DFT results

K2PtCl6-type TiRb2Cl6 by r2SCAN => formation energy -2.1 eV/atom [lab value: formation enthalpy = -1778 kJ/mol (powder, 298.15 K, National Bureau of Standards evaluation of solution calorimetry and decomposition pressures)]
NbSr2O4 [No. 139] by SCAN+rVV10 => formation energy -3.1 eV/atom
HfLiNO [No. 59] by PBEsol (remark: doubtful: two programs disagree under PBEsol) => formation energy -2.2 eV/atom
SrCu2Te2 [P-3m1] by HSE06 => formation energy -0.9 eV/atom